DFT results

Compound  Symmetry  Case  measured  Theory  Remark  Result
La4 Se3 Sn1  I4/mmm  (100) surface, 12.3 Å film  -  HISS  -  density of states within about 0.2 eV of the Fermi level 0.279 states/eV per atom
Ga4 Sc1 Zr1  Imm2  (010) surface, 13.1 Å film  -  MVS  -  density of states within about 0.2 eV of the Fermi level 0.468 states/eV per atom
Fe3 Ir1  -  film, in (100) orientation,, about 8 Å thick ({0001} on the underlying hexagonal axes), with Co for the outermost Fe  -  HSE06  -  density of states within about 0.2 eV of the Fermi level 0.389 states/eV per atom; spin polarisation near the Fermi level -28.63 %; largest spin moment on one atom 3.201 μB
P1 Se1 Ti1  Immm  -  -  PBEsol  -  density of states within about 0.2 eV of the Fermi level 0.146 states/eV per atom; shear modulus (Hill average) 93.52 GPa; Young's modulus (Hill average) 224.7 GPa; Poisson's ratio (Hill average) 0.201; longitudinal speed of sound in a polycrystal 6.775 km/s; transverse speed of sound in a polycrystal 4.144 km/s
L10 VIr  P4/mmm  (101) surface, 13.1 Å film  -  MS-PBEl  -  density of states within about 0.2 eV of the Fermi level 0.803 states/eV per atom
ordered Ta0.8Nb0.2C  I4/m  (001) surface, 8.9 Å film  -  PBEsol  doubtful  density of states within about 0.2 eV of the Fermi level 0.314 states/eV per atom
Au2 Ga1 La2  P4/mbm  (100) surface, 15.7 Å film  -  LDA  -  density of states within about 0.2 eV of the Fermi level 0.868 states/eV per atom
Au1 Cu1 Zn2  Pmmn  (100) surface, 8.8 Å film  -  HSE06  doubtful  density of states within about 0.2 eV of the Fermi level 0.338 states/eV per atom
Mn1 Ru1 Sc1 Si2  I-4m2  (100) surface, 7.7 Å film  -  PBEsol  -  density of states within about 0.2 eV of the Fermi level 0.544 states/eV per atom; spin polarisation near the Fermi level -26.35 %; largest spin moment on one atom 3.164 μB
Mg4 Ni1 Sc5  P4/mmm  -  -  r2SCAN+rVV10  -  density of states within about 0.2 eV of the Fermi level 0.839 states/eV per atom; largest spin moment on one atom 0.000 μB
Mn4 Nb1 Zr1  P-3m1  (10-10) surface, 8.3 Å film  -  PBEsol  doubtful  density of states within about 0.2 eV of the Fermi level 1.271 states/eV per atom; spin polarisation near the Fermi level 8.00 %; largest spin moment on one atom 3.056 μB
As2 La1 Mg1 Ni2  P-3m1  (11-20) surface, 8.2 Å film  -  EV93  -  density of states within about 0.2 eV of the Fermi level 0.648 states/eV per atom
Sm2BiO2  I4/mmm  -  -  HSE06  -  density of states within about 0.2 eV of the Fermi level 0.163 states/eV per atom; spin polarisation near the Fermi level 29.78 %; largest spin moment on one atom 4.891 μB
Co3 Si1 Ti2  P63/mmc  (10-10) surface, 8.3 Å film  -  HISS  -  density of states within about 0.2 eV of the Fermi level 0.606 states/eV per atom
Al2 Mg3 Pd4  P-3m1  (10-11) surface, 10.3 Å film  -  r2SCAN  -  density of states within about 0.2 eV of the Fermi level 0.376 states/eV per atom
Fe1 Ni1  -  film, in (110) orientation,, about 9 Å thick ({100} on the underlying cubic axes)  -  PBEsol  -  density of states within about 0.2 eV of the Fermi level 0.847 states/eV per atom; spin polarisation near the Fermi level -62.42 %; largest spin moment on one atom 2.906 μB
ordered HfAs0.5P0.5  R3m  -  -  r2SCAN+SOC  -  density of states within about 0.2 eV of the Fermi level 0.124 states/eV per atom
C2 Cr1 Mo3 N2  P3m1  -  -  r2SCAN+rVV10  -  density of states within about 0.2 eV of the Fermi level 0.359 states/eV per atom
HfIn2  -  (001) film, about 13 Å thick, with Zn for the outermost In  -  N12  -  density of states within about 0.2 eV of the Fermi level 0.579 states/eV per atom
N2 Zr3  R3m  (11-20) surface, 6.4 Å film  -  HISS  -  density of states within about 0.2 eV of the Fermi level 0.598 states/eV per atom
In1 Pd2 Tb2  P4/mbm  -  ordered moment 8.7 μB (for Tb, 1.7 K, neutron powder diffraction)  r2SCAN  -  density of states within about 0.2 eV of the Fermi level 1.064 states/eV per atom; spin polarisation near the Fermi level -43.20 %; largest spin moment on one atom 5.970 μB
Ag1 Au3 Zn4  R-3m  (11-20) surface, 11.0 Å film  -  r2SCAN  doubtful  density of states within about 0.2 eV of the Fermi level 0.319 states/eV per atom
Y5SnSe4  I4/m  (100) surface, 9.2 Å film  -  HSE06  doubtful  density of states within about 0.2 eV of the Fermi level 0.316 states/eV per atom
Ca1 Mg2 Y3  P4/mmm  (110) surface, 10.6 Å film  -  HSE06  -  density of states within about 0.2 eV of the Fermi level 0.976 states/eV per atom
Fe2 Ge1  P-62m  (10-10) surface, 11.4 Å film  -  r2SCAN  -  density of states within about 0.2 eV of the Fermi level 0.567 states/eV per atom; spin polarisation near the Fermi level -39.82 %; largest spin moment on one atom 2.919 μB
Ti3Te4  C2/m  (110) surface, 10.7 Å film  -  PBEsol  -  density of states within about 0.2 eV of the Fermi level 0.931 states/eV per atom
Al1 Ca6 Zn1  I4/mmm  (100) surface, 7.9 Å film  -  HSEsol  doubtful  density of states within about 0.2 eV of the Fermi level 0.786 states/eV per atom
Ti1 W4  I4/m  (110) surface, 19.9 Å film  -  MS-PBEl  -  density of states within about 0.2 eV of the Fermi level 0.720 states/eV per atom
Co1 Si2 Zr2  C2/m  (010) surface, 7.7 Å film  -  r2SCAN+rVV10  -  density of states within about 0.2 eV of the Fermi level 0.848 states/eV per atom
P1 Te1 U1  I4/mmm  -  ordered moment 1.44 μB (for U, at liquid helium temperature, by neutron diffraction)  PBEsol+SOC  doubtful  density of states within about 0.2 eV of the Fermi level 1.808 states/eV per atom; largest spin moment on one atom 0.985 μB; largest orbital moment on one atom, in size 1.491 μB
Al2 Au2 Zn1  Pmmn  (010) surface, 10.8 Å film  -  optB88-vdW  doubtful  density of states within about 0.2 eV of the Fermi level 0.268 states/eV per atom
Co1 Rh1  -  film, in (110) orientation,, about 9 Å thick ({100} on the underlying cubic axes), with Ni for the outermost Co  -  HSE06  doubtful  density of states within about 0.2 eV of the Fermi level 0.377 states/eV per atom